First-principles data

## TaWS5 (space group C2/c)
r²SCAN results
calculated energy gap: 0.00 eV

## ZrHf5Se8 (space group P1)
PET-MAD-S 1.6 (machine-learned potential) results
atomic volume: 22.1 A^3/atom

## TiS2O6 (space group P-3m1)
LDA results
atomic volume: 13.0 A^3/atom

## FeLa2MgO6 (space group C2/m), at 6 GPa
GGA-PBEsol results
magnetization M: 0.20 μB per atom

## MoZr2Cd (space group P4/mmm)
revTPSS results
atomic volume: 19.8 A^3/atom

## ferrocene (C10H10Fe) (space group P21/c), at 3 GPa
r2SCAN+D3(BJ) results
calculated smallest direct gap: 3.095 eV

## CmPt2 (space group Fd-3m)
rVV10 results
calculated energy gap: 0.00 eV

## MoSe2 (space group P42/mnm)
HSE06 results
N(E) within ~0.2 eV of EF: 0.475 states/eV per atom

## InCaF6 (space group Fm-3m)
GGA-PBEsol results
bulk modulus B: 52 GPa

## NaHf2Cl6 (space group P-31m)
HSE06 results
formation enthalpy: -1.58 eV/atom

## Hf2Ge (space group I4/mcm), biaxial ε∥ = -0.8%, (110) plane
r²SCAN results
calculated energy gap: 0.00 eV
observed: unstrained Hf2Ge (I4/mcm): band gap = 0 eV (metallic, no gap)

## Ca6W2N6O (space group R-3), at 9 GPa
HSE06 results
strong-absorption onset (α = 10 μm⁻¹): 2.453 eV
589 nm reflectivity: 23.14 %
index of refraction at 589 nm: 2.854
extinction coefficient k at 589 nm: 0.001
index of refraction at 193 nm: 2.273
extinction coefficient k at 193 nm: 1.406

## Ru4Ni (space group I4/mmm)
r²SCAN results
N(E) within ~0.2 eV of EF: 1.230 states/eV per atom

## B6P5As (space group Cm), +3.38% shear strain between [001] and [010]
M08-HX results
calculated smallest direct gap: 4.255 eV

## Co2PtSc (space group P4/mmm), FM configuration
HSE06 results
largest local magnetic moment (spin contribution): 1.759 μ_B

## HNiOF (space group R3m), uudd state
GGA-PBEsol results
mean distance to the closest neighbouring atom: 1.392 Å

## V2SnHf2Te10 (space group P-3m1)
LDA results
N(E) within ~0.4 eV of EF: 0.629 states/eV per atom
spin polarization near EF: 43.56 %
largest local magnetic moment (spin contribution): 1.325 μ_B

## PtCoLa2C (space group P4/mmm)
HSE06 results
calculated energy gap: 0.00 eV

## TiZr2S2Se4 (space group P3m1), biaxial ε∥ = +2%, (0001) plane
r2SCAN+D3(BJ)-ATM results
atomic volume: 24.3 A^3/atom

## InZn4Y (space group Cmmm)
r²SCAN results
atomic volume: 18.2 A^3/atom

## Nb2HfSi2C5 (space group R3m), biaxial ε∥ = -3%, (0001) plane
r²SCAN results
cell length a: 3.190 Å
c: 42.48 Å
density: 6.394 g/cm³
mean distance to the closest neighbouring atom: 1.957 Å
shortest bond length from C to its first coordination sphere: 1.852 Å
longest C bond length in the first coordination shell: 2.219 Å

## In7Te (space group Fm-3m), uniaxial [110] strain of +1.5%
r²SCAN results
remark: doubtful: the k-mesh, or the interpolation on it, may be too coarse
atomic volume: 27.9 A^3/atom

## Ag6Au2Mn (space group P-1)
MACE-MPA-0 (machine-learned potential) results
atomic volume: 17.7 A^3/atom

## CoCu2SiTe4 (space group I-42m)
GGA-PBEsol results
remark: not the ground state
formation enthalpy: 0.02 eV/atom

## Al5NbTi2 (space group I4/mmm), [100]–[001] shear strain: +6.75%
r²SCAN results
mean distance to the closest neighbouring atom: 2.716 Å
shortest bond length from Al to its first coordination sphere: 2.678 Å
longest Al bond length in the first coordination shell: 2.984 Å

## RhGa (space group P213), +2% biaxial strain in the (001) plane, other dimensions held
GGA-PBEsol results
strain energy per atom: 13.38 meV atom⁻¹
direction-averaged in-plane stress σip (positive for tension): 7.793 GPa

## AgCaSb (space group Pnma)
ωB97X results
calculated smallest direct gap: 4.750 eV
median optical transition energy: 7.419 eV

## Ta4Au (space group I4/m)
SevenNet-0 (machine-learned potential) results
remark: doubtful: it relaxed to a cell whose proportions differ from the given one's by over 8%; without LO-TO splitting
highest optical phonon frequency at Γ: 127 cm^-1

## delafossite InAgO2
GGA-PBEsol results
bulk modulus B: 124 GPa

## Cr2WV2 (space group R-3m)
GGA-PBEsol results
bulk modulus B: 252 GPa

## SnMn3 (space group Fm-3m), uniaxial ε_[001] = -4.5%, ε⊥ = 0
GGA-PBEsol results
remark: not the ground state; doubtful
mean distance to the closest neighbouring atom: 2.571 Å
shortest bond length from Mn to its first coordination sphere: 2.571 Å
longest Mn bond length in the first coordination shell: 2.571 Å

## Ga2B6N5P3 (space group P3m1), at the lattice parameters of Al2B6N5P3
r²SCAN results
mean distance to the closest neighbouring atom: 1.706 Å
average distance from the Ga site to its first coordination shell: 1.874 Å